Crystal  Space group  System  Theory  Result  lab value
cubic Mg2PtAg  Fm-3m  compare: mixture  LDA against the same mixture relaxed again  energy above the competing phase assemblage in the local-density approximation -10 meV per atom  -
orthorhombic dicalcium plumbide  Pnma  start: HSE06  G₀W₀@HSE06 with spin-orbit coupling  G0W0 class margin 0.38 eV; E_inv (G0W0, negative for inverted bands) 0.38 eV  -
orthorhombic LaGaN2  Pna21  -  r²SCAN  hydrostatic charge constant (dh) 2.4 pC/N; minimum principal converse piezoelectric coefficient d with the field along the polar axis -12.9 pC/N; largest shear component of the piezoelectric tensor dij 22.7 pC/N; highest piezoelectric coupling k² for thickness-shear vibration 9.4 %  -
HfTa2Sb  Cmcm  (010) surface  GGA-PBEsol  vacuum work function 3.46 eV  -
orthorhombic Sc3P2S  Immm  -  r²SCAN  G-modulus 74 GPa; E-modulus 180 GPa  -
rhombohedral bismuth antimonide  R-3m  -  r²SCAN+rVV10  cell volume per atom 33.2 Å³ per atom  -
trigonal MgZr2H6  P-3m1  -  GGA-PBEsol  G-modulus 33 GPa; E-modulus 88 GPa  -
In2Sb(PF6)2Cl3  P1  gap: G0W0  the Bethe-Salpeter equation (on r²SCAN's bands)  BSE-calculated electron–hole binding energy of the lowest-lying spin-singlet exciton 1.715 eV; splitting between the lowest singlet and the lowest bright exciton 441 meV; offset above S1 of the lowest singlet exciton that is not optically dark 0.000 meV; total oscillator strength of the first bright excitonic transition 0.53 per nm³; polarization-maximized oscillator strength of the lowest bright excitonic transition 1.6 per nm³; exciton singlet–triplet splitting 1015.9 meV  -
ScRh2In  P63/mmc  (10-12) surface  r²SCAN  specific surface energy 1.31 J/m^2  -
triclinic ordered Ge0.3125Si0.6875  P1  -  r²SCAN  mass per unit volume 3.34 g/cm^3; E_hull (compound itself excluded from the hull) 7 meV per atom; crystal binding energy relative to isolated atoms 4.41 eV/atom  -
tetragonal Ta7WGe8As8  P4mm  -  Meep, on r²SCAN  wire-grid PER at 365 nm 58.8 dB; transmission of the wire grid at 365 nm 57 %  -
cubic ordered Ga0.25Al0.75N  P-43m  temperature: 300, grain: 20  Boltzmann equation in PET-MAD, on a structure that the potential relaxed and DFT didn't  average κL at 300 K (MLIP, BTE) 119.57 W m-1 K-1; MLIP-BTE lattice thermal conductivity κL in the best-conducting direction at 300 K 119.57 W m-1 K-1; LTC in the most thermally resistive direction at 300 K from the phonon Boltzmann equation with MLIP force constants 119.57 W m-1 K-1; κph anisotropy ratio (max/min, 300 K, MLFF + BTE) 1.00; mean phonon thermal conductivity κph at 300 K for isotopically pure material (Boltzmann transport, machine-learned force field) 125.31 W m-1 K-1; mean relative phonon linewidth at 300 K (BTE, machine-learning potential) 0.25 %  -
tetragonal Mg2Hg  P4/nmm  (001) facet  r²SCAN  vacuum work function 3.82 eV  -
tetragonal Pd5Ag2Au5  P-4m2  compare: elements  GGA-PBEsol  volume calculated with the PBEsol functional 15.83 Å³ per atom; energy of formation ΔEf (GGA-PBEsol) -0.103 eV/atom  -
Ti4O7  C2/m  -  r²SCAN  K0 184 GPa  -
tetragonal BeAl2SiAs4  I-4  -  r²SCAN  ε_elec from r2SCAN 8.99  -
tetragonal ZnBeTe2  I-42d  -  r²SCAN  K0 54 GPa  -
triclinic Cu3AgP8  P1  temperature: 600, bands: hse06, carriers: holes, doping: 19  AMSET without the carriers' screening of phonons (r²SCAN's bands fitted to HSE06's, with spin-orbit coupling)  POP share of the total hole scattering rate at 600 K (pure crystal) 48 %; inverse hole lifetime due to polar phonons in the impurity-free crystal at 600 K 14.1 per ps; hole conductivity σp from AMSET (10¹⁹ holes/cm³, 600 K) 111 S/cm; Seebeck coefficient calculated with AMSET at 600 K and a hole concentration of 10¹⁹ cm⁻³ 457 μV K⁻¹  -
tetragonal Li4Mg2AlSi  P-4m2  -  r²SCAN  ρ(300 K) 13.3 μΩ cm  -
trigonal ScMgZr2Tc8  P3m1  -  r²SCAN  magnetic moment 0.00 μB per atom  -
rhombohedral HeB12  R-3m  -  r²SCAN  cell volume per atom 6.9 Å³ per atom  -
zinc blende silver iodide  -  -  r²SCAN  cell volume per atom 35.5 Å³ per atom  volume = 34.31 Å³/atom (diffraction)
hexagonal CaNb2CN2  P63/mmc  -  r²SCAN  cell volume per atom 12.1 Å³ per atom  -
orthorhombic BaAu2SnS4  I222  -  strained cells' stresses (r²SCAN+rVV10)  longitudinal modulus M passed to AMSET 51 GPa  -
rhombohedral Rb8In27Sb19  R3  temperature: 300  Boltzmann equation in r²SCAN+rVV10  direction-averaged lattice contribution to the thermal conductivity at 300 K from Boltzmann transport theory at the r2SCAN level 0.42 W m-1 K-1; lattice contribution to the thermal conductivity along the least conducting axis at 300 K, calculated by solving the BTE with the r²SCAN functional 0.42 W m-1 K-1; r2SCAN Boltzmann-transport lattice thermal conductivity anisotropy (highest/lowest direction) at 300 K 1.03; mode-averaged phonon linewidth normalized by frequency at 300 K in r2SCAN with van der Waals corrections 4.4 %; relative coherence contribution to the lattice thermal conductivity at 300 K (dispersion-corrected r2SCAN) 35 %  -
monoclinic Bi2OF4  P21/m  (100) facet  r²SCAN+rVV10  specific surface energy 0.19 J/m^2  -
orthorhombic gallium  Pnnm  (101) facet  GGA-PBEsol  specific surface energy 0.42 J/m^2  Ga (Cmce): mean surface energy = 0.77 J/m² (293 K)
cubic ordered Ba1.875Sr0.125BiAlO6  F-43m  -  r²SCAN  formation enthalpy -2.45 eV/atom  -
tetragonal La3Ti2Ge4N11  P4bm  -  r²SCAN with the gap of HSE06, with independent particles  extinction coefficient κ of the film at a wavelength of 532 nm 0.00; thin-film refractive index (n) at λ = 532 nm 2.50  -
tetragonal YTc3Si  P4/nmm  -  r²SCAN+rVV10  mass per unit volume 7.98 g/cm^3; crystal binding energy relative to isolated atoms 6.24 eV/atom; DOS(EF) 0.719 per eV per atom  -
hexagonal beryllium polonide  P63mc  temperature: 300, bands: hse06, carriers: holes, doping: 19  phonons at Γ and the response to a field (r²SCAN)  low-frequency dielectric constant used as input to AMSET 9.5; ħω_po 57 meV  -
monoclinic Te8S  C2  temperature: 900, bands: hse06, carriers: electrons, doping: 19  r²SCAN's bands fitted to HSE06's (with spin-orbit coupling)  band gap used in the calculation (HSE06 with spin-orbit coupling) 1.11 eV  -